DFT results

compound, space group, system, theory, remark, result, measured
monoclinic Zr2NiGeSi, No. 12, -2.4% biaxial strain in the (001) plane, hybrid DFT (HSE06), -, volume 15.8 Å³/atom, -
rhombohedral Sc2SeTe2, No. 166, -, rVV10, -, bulk modulus 34 GPa, -
trigonal Ge2As2Te5, No. 164, "+1.5% uniaxial strain along [0001], other dimensions held", r²SCAN+rVV10, -, "energy relative to the unstrained cell 0.687 meV/atom; uniaxial stress, positive in tension 0.539 GPa", -
tetragonal Ti2Rh4Ni2B, No. 139, -, DFT-PBEsol, -, lowest optical phonon at the zone centre (negative if imaginary) 80.33 cm⁻¹, -
orthorhombic Au7Pd2In2, No. 71, -, optB88-vdW, -, density of states within about 0.4 eV of the Fermi level 0.315 states/eV per atom, -
Nb3MoRu2, P4/mmm, +1.5% uniaxial strain along [001], DFT (r2SCAN), "doubtful: the k-mesh, or the interpolation on it, may be too coarse", density of states within about 0.2 eV of the Fermi level 0.724 states/eV per atom, -
Ti5ZnSi2, I4/mmm, -, PET-OMAD-S (machine-learned potential), -, lowest optical phonon at the zone centre (negative if imaginary) 139.1 cm⁻¹, -
orthorhombic CoNi4Cu3, No. 65, -, EAM (force field), -, bulk modulus 159 GPa, -
tetragonal FeCoGa, No. 107, -, BEEF-vdW, -, density of states within about 0.2 eV of the Fermi level 0.685 states/eV per atom; mean Fermi velocity 3.667 10⁵ m/s; spin polarisation near the Fermi level -43.37 %; largest spin moment on one atom 2.433 μB, -
Ti2WAl, P4/mmm, -, DFT (r2SCAN), -, elastic constant C13 104.8 GPa; elastic constant C33 222.4 GPa; elastic constant C44 87.63 GPa; Poisson's ratio (Hill average) 0.280; longitudinal speed of sound in a polycrystal 5.721 km/s; transverse speed of sound in a polycrystal 3.163 km/s, -
rhombohedral Y2Ti2Rh3, No. 166, -, MACE-MPA-0 (machine-learned potential), -, volume 20.6 Å³/atom, -
hexagonal TaNbGe, No. 189, -, DFT-PBEsol, -, volume 16.6 Å³/atom, -
W4Se5Te3, Cm, +3.6% uniaxial strain along [010], r²SCAN+D3(BJ), -, lattice constant a 27.58 Å; lattice constant b 3.507 Å; lattice constant c 5.803 Å; density 9.117 g/cm³; mean distance to the nearest neighbour 2.568 Å; shortest distance from Te to its first shell of neighbours 2.703 Å, -
trigonal Fr3HF2, No. 164, -, DFT-PBEsol, -, formation energy -1.74 eV/atom, -
orthorhombic C4H6I2N2Zn, No. 63, at 8 GPa, rVV10, -, volume 12.3 Å³/atom, "C4H6I2N2Zn (Cmcm) at ambient pressure: volume = 17.37 Å³/atom (220 K, diffraction)"
2H-SiC, No. 186, started as wurtzite, hybrid DFT (HSE06), doubtful: it includes the strain energy of another functional's geometry, energy relative to the P63mc structure 2.51 meV/atom, -
rhombohedral TiMoRuCo3, No. 160, -, DFT-PBEsol, -, volume 12.4 Å³/atom, -
TlSnBi, I4mm, -, hybrid DFT (HSE06), doubtful: it includes the strain energy of another functional's geometry, formation energy 0.10 eV/atom, -
monoclinic LiCdBr3, No. 12, -, rev-vdW-DF2, -, electron effective mass 0.36 m_e, -
orthorhombic InAlAsSb, No. 26, -, DFT-PBEsol, -, formation energy -0.16 eV/atom, -
hexagonal WN, No. 194, on the lattice of NbN, DFT (LDA), -, density of states within about 0.2 eV of the Fermi level 0.516 states/eV per atom, -
tetragonal AuAlGeSe4, No. 82, -, DFT-PBEsol, -, formation energy -0.38 eV/atom, -
orthorhombic TaWIrNi5, No. 38, -, r²SCAN+rVV10, -, density of states within about 0.2 eV of the Fermi level 0.629 states/eV per atom, -
Al3Mo2Cu, P4/mmm, -, r²SCAN+D3(BJ)-ATM, -, calculated band gap 0.00 eV, -
orthorhombic Ir4CuNi3, No. 42, -, DFT (r2SCAN), -, volume 12.7 Å³/atom, -
orthorhombic Pt3Ag5, No. 65, -, PET-MAD-S 1.6 (machine-learned potential), -, bulk modulus 132 GPa, -
cubic In2Si, No. 225, -, DFT-PBEsol, -, lowest optical phonon at the zone centre (negative if imaginary) 106.5 cm⁻¹, -
cubic MnPt2Sb, No. 225, -, DFT-PBEsol, -, magnetic moment 1.04 μB/atom, -
tetragonal CuGa2PSe2, No. 119, -, PET-OMAD-S (machine-learned potential), -, volume 21.0 Å³/atom, -
tetragonal Np2Ni2In, No. 127, +1.2% uniaxial strain along [110], PBEsol+SOC, not the ground state, "density of states within about 0.2 eV of the Fermi level 2.520 states/eV per atom; largest spin moment on one atom 2.981 μB; largest orbital moment on one atom, in size 2.966 μB", -
monoclinic YAgSSe, No. 4, at 8 GPa, DFT (r2SCAN), -, volume 20.9 Å³/atom, -
triclinic C14H12O8S4, No. 2, -, TPSSh, -, calculated band gap 1.62 eV, -